Computed values

[rigid-ion Morse (force field)] CaO (space group F-43m): atomic volume = 18.6 A^3/atom [expt.: CaO (Fm-3m): volume = 13.91 Å³/atom (diffraction)]
[HSE] monoclinic ordered Cd0.25Zn0.75Se0.75Te0.25 (space group Cm, no. 8), +1.5% uniaxial deformation along [001]: atomic volume = 26.2 A^3/atom
[AM05] rhombohedral Zr3N2 (space group R-3m, no. 166), at 3 gigapascals: atomic volume = 14.0 A^3/atom
[LDA] monoclinic Ga2InBPN3 (space group Cm, no. 8): atomic volume = 12.3 A^3/atom
[GGA-PBEsol] CuInZrSe3 (space group P21/m): atomic volume = 23.1 A^3/atom
[GGA-PBEsol] SnGe (space group F-43m): atomic volume = 28.6 A^3/atom
[vdW-DF-C09] rhombohedral Sc4Ba3O9 (space group R-3, no. 148): atomic volume = 14.2 A^3/atom
[HSE] cubic RhTi2 (space group Fd-3m, no. 227): atomic volume = 15.0 A^3/atom
[LDA] tetragonal B2AsP (space group P-4m2, no. 115): atomic volume = 12.3 A^3/atom
[PET-MAD-S 1.6+D3(BJ) (machine-learned potential)] monoclinic Zn3Sb6Se2S (space group Cm, no. 8): atomic volume = 27.8 A^3/atom
[GGA-PBEsol] Au5Al (space group P-62m): atomic volume = 16.6 A^3/atom
[TM] tetragonal RuHfSc4 (space group P4/mmm, no. 123): atomic volume = 21.5 A^3/atom
[GGA-PBEsol] rhombohedral Sr4As2HBr (space group R-3m, no. 166): atomic volume = 29.0 A^3/atom
[HSE] orthorhombic AlInSbBi (space group Pmm2, no. 25), (010) plane strained biaxially by -1.6%: atomic volume = 32.8 A^3/atom
[GGA-PBEsol] YTiZr (space group P3m1): atomic volume = 22.6 A^3/atom
[PET-OMAD-S (machine-learned potential)] monoclinic ordered MgHf0.5Ti0.5N2 (space group P2/m, no. 10): atomic volume = 10.4 A^3/atom